DFT results

Calculations on orthorhombic Ba2CuO3 (space group Immm) with PBE+D3(BJ) (remark: doubtful: it includes the strain energy of another functional's geometry) yield a ΔE_f of -2.01 eV/atom.

With DFT-PBEsol, we obtain for WN (space group P63mc) a ΔE_f of -0.25 eV/atom. In experiments on WN (phase not stated), the formation enthalpy is -24 kJ/mol.

With DFT-PBEsol, we obtain for monoclinic ordered Si0.5Ge0.5O2 (space group P21) a ΔE_f of -2.17 eV/atom.

With r2SCAN+D3(BJ), we obtain for an isolated sheet of orthorhombic ordered Zr0.75Ti0.25Se2 (space group Pmm2) (1 layer) a ΔE_f of -1.30 eV/atom.

Calculations on B20 PtAl with DFT-PBEsol (remark: doubtful: it includes the strain energy of another functional's geometry) yield a ΔE_f of -1.04 eV/atom. Experiment gives it a formation enthalpy of -199.9 kJ/mol (quoted from the de Boer and Pretorius compilations).

Calculations on monoclinic MnFe6 (space group C2/m) with DFT-PBEsol yield a ΔE_f of 0.03 eV/atom.

Calculations on tetragonal ordered Na0.625Li0.375F (space group I4/mmm) with DFT-PBE (remark: doubtful: it includes the strain energy of another functional's geometry) yield a ΔE_f of -2.73 eV/atom.

Calculations on α-cristobalite silica (space group P43212) with DFT-PBE yield a ΔE_f of -2.70 eV/atom. As measured, it has a formation enthalpy of -909.5 kJ/mol (α-cristobalite, 298 K).

With revPBE, we obtain for BaZn2P2 (space group I4/mmm) (remark: doubtful: it includes the strain energy of another functional's geometry) a ΔE_f of -0.61 eV/atom.

With PET-OMAD-S (machine-learned potential), we obtain for 4H-SiC (space group P63mc) a ΔE_f of -0.27 eV/atom. Experimentally, it has a formation enthalpy of -66.6 kJ/mol (4H).

Calculations on orthorhombic Cd2ZnTe3 (space group Imm2) with DFT-r2SCAN yield a ΔE_f of -0.56 eV/atom.

Calculations on CsKAgSbCl6 (space group F-43m) with DFT-r2SCAN (remark: doubtful: it includes the strain energy of another functional's geometry) yield a ΔE_f of -1.47 eV/atom.